Computed values

In experiments on unstrained MoP (P-6m2), the band gap is 0 eV (a metal, no gap). We ran GW (G0W0 from PBE) on WC-type molybdenum phosphide (+0.5% equibiaxial strain in (0001)) and found that its calculated E<sub>gap</sub> is 0.00 eV.

In experiments on Cd0.2Zn0.8Se (alloy, zincblende, F-43m), the band gap is 2.37 eV (film, 300 K, spectroscopic ellipsometry). We ran TPSSh on tetragonal ordered Cd<sub>0.2</sub>Zn<sub>0.8</sub>Se (I-4m2) (at the lattice parameters of MgZn<sub>4</sub>Se<sub>5</sub>) and found that its calculated min. direct gap is 1.924 eV.

When trigonal NaInS<sub>2</sub> (P3m1) is calculated with HSEsol (remark: doubtful), the reciprocal of the direction-averaged inverse hole effective mass is 0.666 m₀.

When ScSbO4 (P21/c) is calculated with DFT-r2SCAN, the ε<sub>s</sub> is 15.0.

When rhombohedral CoNi<sub>2</sub>Al (R-3m) is calculated with r2SCAN+rVV10, the density of states within about 0.2 eV of the Fermi energy is 0.829 states/eV per atom, the average Fermi velocity is 3.218 10⁵ m/s, the spin polarisation near the Fermi level is -59.76 % and the largest atomic spin magnetic moment is 2.011 Bohr magnetons.

When La2GaTe (P4/mmm) is calculated with r2SCAN+rVV10, the density of states within about 0.2 eV of the Fermi energy is 0.802 states/eV per atom and the average Fermi velocity is 3.481 10⁵ m/s.

When trigonal Ta<sub>2</sub>Nb<sub>3</sub>WC<sub>6</sub> (P3m1) is calculated with DFT-PBEsol (remark: without LO-TO splitting), the highest-frequency Γ mode without LO–TO splitting is 685 cm^-1.

When orthorhombic ordered Sc<sub>0.25</sub>Ga<sub>0.25</sub>Al<sub>0.5</sub>N (Pmm2) (+1.5% equibiaxial strain in (001)) is calculated with PET-OMat-S (machine-learned potential), the E<sub>strained</sub> − E<sub>unstrained</sub> is 3.252 meV per atom and the avg. in-plane stress (+ = tension) is 2.865 GPa.